Simulation summary

SnIn2GeP4 (#42), biaxial ε_∥ = -3%, (001) plane | PET-OMAD-S (machine-learned potential) | strain energy per atom: 10.05 meV per atom | average of the two in-plane principal stresses (tension taken as positive): -2.297 GPa
Sn2ZrSe5Te (#156) | OFR2 | electronic density of states near the Fermi level (within about 0.2 eV): 0.150 states/eV per atom
disilver oxide (#62) | PBEsol | volume: 13.8 Å3/atom [experiment: Ag2O (Pn-3m): volume 17.98 Å³/atom (diffraction)]
nickel monoaluminide (#198) | r2SCAN | electronic density of states near the Fermi level (within about 0.2 eV): 0.334 states/eV per atom | relative energy E_rel vs. the CsCl-type polymorph: 37.73 meV per atom
W-Mo-Co compound W2MoCo3 (#25), biaxial ε_∥ = +2.4%, (010) plane | HSE06 (remark: doubtful: the k-mesh, or the interpolation on it, may be too coarse) | electronic density of states near the Fermi level (within about 0.2 eV): 0.734 states/eV per atom
dibarium trisilicate (#4), biaxial ε_∥ = +1.5%, (001) plane | HSE06 | CBM effective mass: 0.46 m₀
Ru-Ni-Cu compound Ru2NiCu5 (#156) | PET-OMat-S (machine-learned potential) | Hill shear modulus: 69.55 GPa | VRH-averaged elastic modulus E: 184.3 GPa | elastic tensor component C11: 293.5 GPa | elastic tensor component C12: 144.7 GPa | elastic tensor component C13: 105.2 GPa | elastic tensor component C33: 285.2 GPa
lanthanum aluminum selenide LaAlSe2 (#8), at 6 GPa | r2SCAN0 (remark: doubtful) | calculated band gap: 1.51 eV
rock-salt zinc monoxide | PET-OMat-S (machine-learned potential) | volume: 10.2 Å3/atom [experiment: ZnO (P63mc): volume 11.80 Å³/atom (diffraction)]
SbGaBr6 (#148) | r2SCAN | ΔE_f: -0.82 eV per atom
Co-Ag-Cu compound CoAg2Cu2 (#139) | PBEsol | lowest zone-centre optic mode frequency (negative when imaginary): 86.86 cm^-1
Fe-Pt-Ni compound FePt3Ni2 (#1), P1 ordered phase | PBEsol | magnetization M: 0.89 μ_B/atom